## monoclinic Ga3AlNAs3 in Pm, monoclinic
B3LYP results
atomic volume: 20 A^3/atom

## AuAl in P-6m2
GGA-PBEsol results
single-crystal elastic constant C44: 63.04 GPa

## Ruddlesden–Popper Sr3Ti2O7, (001) biaxial strain, ε = +1.6%
rigid-ion Morse (force field) results
atomic volume: 13 A^3/atom
experiment: unstrained Sr3Ti2O7 (I4/mmm): volume 12.92 Å³/atom (diffraction)

## BaCaOsO6 in P3
MS0 results
remark: doubtful
hole conductivity effective mass (directional harmonic mean): 2.634 mₑ

## Sr2CuGa3 in Pmm2
SCAN results
computed band gap: 0.0 eV

## GaAl3N4 in P3m1, +1.5% uniaxial strain along [0001]
PBEsol+D3 results
computed Eg^dir: 3.298 eV
experiment: Al0.75Ga0.25N (alloy, wurtzite, P63mc): band gap 5.25 eV (film, 300 K, deep-UV photoluminescence)

## Zr2Ir3Cd2 in R-3m
HSE results
electronic DOS in a window of about ±0.2 eV centered on the Fermi energy: 0.404 states/eV per atom

## tetragonal AgAlSe2 in P-4m2, tetragonal, (001) biaxial strain, ε = -1.5%
PBEsol+D3(BJ) results
strain energy per atom: 1.969 meV atom⁻¹
average in-plane stress (tensile positive): -0.902 GPa

## MgSc2C in R-3m, on the lattice of MgSc2O
r²SCAN results
remark: without LO-TO splitting
ω_max(Γ): 535 cm-1

## trigonal Cs2PtC2 in P-3m1, trigonal
GGA-PBEsol results
atomic volume: 28 A^3/atom
experiment: volume 28.71 Å³/atom (diffraction)

## tetragonal KCsMg2As2 in P4mm, tetragonal
GGA-PBEsol results
hole conductivity effective mass (directional harmonic mean): 0.585 mₑ
Hill shear modulus: 14.98 GPa
isotropic Young's modulus in the Voigt–Reuss–Hill (VRH) scheme: 36.57 GPa
single-crystal elastic constant C11: 62.66 GPa
single-crystal elastic constant C12: 7.16 GPa

## tetragonal Ca4Zn in I4/m, tetragonal, fixed Sr4Zn cell
HSEsol results
computed band gap: 0.0 eV